First-principles data

triclinic niobium pentoxide (P-1), at a pressure of 4 GPa by HSE06+D3 -> distance from oxygen to the furthest atom in its first coordination sphere 2.082 Å, (V − V0)/V0 -8.717 %
Ti8Mn3Ag (P4/mmm) by WC -> mean atomic volume 14.8 Å3/atom
CTe2 (Pbcn) by HSE06+D3 (remark: doubtful: two programs disagree under rev-vdW-DF2) -> average nearest-neighbour interatomic distance 1.895 Å, mean first-shell distance at the Te site 1.895 Å
Ag2Si3 (P63/mmc) by LDA (remark: doubtful: it includes the strain energy of another functional's geometry) -> formation energy 0.37 eV atom⁻¹
tetragonal Fe2Co2Al3Si (P4/mmm), ordered, space group P4/mmm, 8% unlike pairs by PBEsol -> total magnetic moment per atom 0.11 Bohr magnetons per atom
monoclinic WTa2Al8 (C2/m), -3% uniaxial strain parallel to [001] by HSE06 -> theoretical band-gap energy 0.00 eV
hexagonal Y3Cu2In3 (P-62m) by HSE06 (remark: without LO-TO splitting) -> maximum zone-center phonon frequency (no LO-TO splitting) 164 1/cm
C3H7NO2 (P-1), at 1 GPa by rVV10 (remark: doubtful: it relaxed to a cell whose proportions differ from the given one's by over 8%) -> mean atomic volume 8.3 Å3/atom; vs lab value: C3H7NO2 (P-1) at ambient pressure: volume = 9.91 Å³/atom (diffraction)
indium monotelluride-II, -2% uniaxial strain parallel to [110] by PBEsol -> mean atomic volume 29.0 Å3/atom; vs lab value: unstrained InTe (Fm-3m): volume = 29.22 Å³/atom (diffraction)
PtTiGeSi (P4mm) by PBEsol -> bulk modulus 157 GPa
cubic krypton (Im-3m) by rVV10 -> theoretical band-gap energy 6.74 eV; vs lab value: Kr (solid, Fm-3m): band gap = 11.7 eV
Cr2AuSe4 (Fd-3m), spins tetrahedral by PBEsol -> total magnetic moment per atom 0.00 Bohr magnetons per atom
triclinic WSeTe (P1) by PET-OMat-S (machine-learned potential) (remark: doubtful: it includes the strain energy of another functional's geometry) -> formation energy -0.26 eV atom⁻¹
orthorhombic CuInSnSe4 (Imma), in the CuInSnS4 lattice by PBEsol (remark: doubtful: the gap is so narrow that the bands may be crossed or inverted) -> theoretical minimum direct energy gap 0.252 eV
orthorhombic NbPt2 (Immm) by MACE-MPA-0 (machine-learned potential) -> formation energy -0.71 eV atom⁻¹
SrScIr2Ga2 (P-3m1) by r²SCAN+rVV10 -> theoretical band-gap energy 0.00 eV
Zr2Ti4FeAs2 (Amm2) by SevenNet-0 (machine-learned potential) -> mean atomic volume 17.2 Å3/atom
orthorhombic VPdAu (Pmmm), +2% uniaxial strain parallel to [001] by PBEsol -> density of electronic states g(E) within roughly 0.2 eV on either side of the Fermi level 0.771 states/eV per atom, E_strained − E_unstrained 3.785 meV per atom, uniaxial tensile stress (negative in compression) 4.019 GPa
monoclinic TiCoNi4Al8 (P2/m) by PBEsol -> formation energy -0.54 eV atom⁻¹
antiperovskite Sr3SnO (Pm-3m) by LDA -> polycrystalline longitudinal elastic wave velocity vl 4.687 km s⁻¹, vt (polycrystal) 2.899 km s⁻¹, Debye temperature derived from elastic moduli 323.4 K
orthorhombic MgPbSn2Te4 (Imma), ordered, space group Imma, 62% unlike pairs by r²SCAN -> formation energy -0.47 eV atom⁻¹
tetragonal Ti2CoCu (P4/mmm) by r²SCAN (remark: doubtful) -> total magnetic moment per atom 0.00 Bohr magnetons per atom
rhombohedral ordered Sb2S0.5Se1.5Te (R3m), under biaxial strain of -1% in the (0001) plane by rev-vdW-DF2 -> E_strained − E_unstrained 1.514 meV per atom, mean in-plane stress σ∥ (positive = tensile) -0.842 GPa
cubic NaAg3VTe4 (P-43m) by LDA (remark: doubtful: it includes the strain energy of another functional's geometry) -> formation energy -0.15 eV atom⁻¹
orthorhombic PdCu (Pnma) by r²SCAN (remark: doubtful) -> density of electronic states g(E) within roughly 0.4 eV on either side of the Fermi level 0.639 states/eV per atom
Cu6Hf2TaAs6 (P-31m) by r²SCAN -> mean atomic volume 16.7 Å3/atom
La2Pd4As3Sb (P-4m2) by WC -> density of electronic states g(E) within roughly 0.2 eV on either side of the Fermi level 0.437 states/eV per atom
stannite CuMn2InSe4, -0.5% uniaxial strain parallel to [110] by r²SCAN -> total magnetic moment per atom 0.00 Bohr magnetons per atom
YAg5 (C2/m), on the lattice of ScAg5 by r²SCAN -> average nearest-neighbour interatomic distance 2.872 Å, average distance from the Y site to its 12 nearest neighbors 2.966 Å
RbPH (P1), on the lattice of CsPH by r²SCAN -> me* 0.55 m_0
tetragonal YScAl2N4 (I-4m2) by BLYP (remark: doubtful: it includes the strain energy of another functional's geometry) -> formation energy -1.53 eV atom⁻¹
AlTi2NbN4 (R3m), on the lattice of CrTi2NbN4 by PBEsol -> density of electronic states g(E) within roughly 0.2 eV on either side of the Fermi level 0.336 states/eV per atom